Calculated properties

compound	symmetry	case	observed	functional	remark	result
8H-SiC	-	+3% biaxial strain in the (0001) plane	-	PBEsol	-	strain normal to the (0001) plane -0.604 %
BaPtAl	P-6m2	-	-	PBEsol	-	density 7.468 g/cm³; mean distance to the nearest neighbour 2.828 Å; lattice constant a 4.297 Å; lattice constant c 4.997 Å; mean distance from the Al site to its 3 nearest neighbours 2.481 Å
LiTaO3	R-3c	-	-	PBEsol	-	hole mass (harmonic mean over directions) 1.698 m_e
Rb2LiNiF6	Fm-3m	-	-	PBE+U	-	magnetic moment 0.00 μB/atom
ordered Hf0.25Zr0.75N	C2/m	+0.8% uniaxial strain along [010]	-	LAK	-	calculated band gap 0.00 eV
Sn4S3Se5	Cm	Cm order with 46% unlike pairs	-	PET-OMat-S+D3(BJ) (machine-learned potential)	-	volume 24.7 Å³/atom
BaSrHf2O6	P4/mmm	+2.4% uniaxial strain along [110], other dimensions held	-	PBEsol	-	energy relative to the unstrained cell 7.137 meV/atom; uniaxial stress, positive in tension 7.447 GPa
Nb4AlN5	C2/m	-	-	PET-OMat-S (machine-learned potential)	-	lowest optical phonon at the zone centre (negative if imaginary) 84.15 cm⁻¹
HfCoGa	P-62m	-4.5% biaxial strain in the (10-10) plane, other dimensions held	-	PBEsol	-	mean distance to the nearest neighbour 2.436 Å; shortest distance from Hf to its first shell of neighbours 2.524 Å; longest distance from Hf to its first shell of neighbours 2.854 Å
HfZrTi2Si4	Pmmm	at 20 GPa	-	PBEsol	-	volume 13.9 Å³/atom
Ga-jadeite (NaGaSi2O6)	-	+1.5% uniaxial strain along [100]	-	HSE06@PBE	-	calculated smallest direct gap 5.921 eV
cubic AlP	-	+2.25% shear strain between [110] and [001]	-	PBE+D3	doubtful	electron effective mass 0.32 m_e
MnFePtCo	Pmmm	-	-	PBEsol	-	density of states within about 0.2 eV of the Fermi level 0.775 states/eV per atom; spin polarisation near the Fermi level -50.28 %; largest spin moment on one atom 3.548 μB
L21 TaRu2Al	-	-	-	r²SCAN+rVV10	-	calculated band gap 0.00 eV
Sm2Hf2O7 pyrochlore	-	-	-	PBE	-	magnetic moment 0.91 μB/atom
BiSbSe3	-	sheet	-	LDA	-	calculated band gap 0.49 eV
Ba2TiSnO6	Fm-3m	at 6 GPa	-	PBE0	-	calculated band gap 5.50 eV
SnGeSi10	Cm	-	-	SevenNet-0 (machine-learned potential)	-	bulk modulus 79 GPa
TiVO4	Pc	-2.25% uniaxial strain along [010]	-	PBEsol	-	calculated band gap 0.00 eV
GdCr2Ge2	I4/mmm	-	-	PBEsol	-	density 8.247 g/cm³; mean distance to the nearest neighbour 2.542 Å; lattice constant a 3.858 Å; lattice constant c 11.00 Å; mean distance from the Cr site to its 4 nearest neighbours 2.424 Å
Rb2SiF6	Fm-3m	-	-	MS2	-	calculated band gap 7.83 eV
MnFeNi6	P4/mmm	-	-	MEAM (force field)	-	bulk modulus 181 GPa
PbSe	Fm-3m	on the lattice of PbS	unstrained PbSe (Fm-3m): shear modulus = 25.4 GPa, C12 = 19.3 GPa (300 K), Poisson's ratio = 0.291 (isotropic average of measured elastic constants); unstrained PbSe (clausthalite, Fm-3m): Young's modulus = 66.9 GPa; unstrained PbSe (cubic, Fm-3m): C44 = 16 GPa; unstrained PbSe (rock salt, Fm-3m): C11 = 123.7 GPa (298 K)	LDA	-	shear modulus (Hill average) 39.48 GPa; Young's modulus (Hill average) 103.6 GPa; elastic constant C11 238.8 GPa; elastic constant C12 18.66 GPa; elastic constant C44 16.51 GPa; Poisson's ratio (Hill average) 0.312
Ga2Al3P2As3	R3m	+3% uniaxial strain along [1-100]	-	LDA	-	hole mass (harmonic mean over directions) 0.190 m_e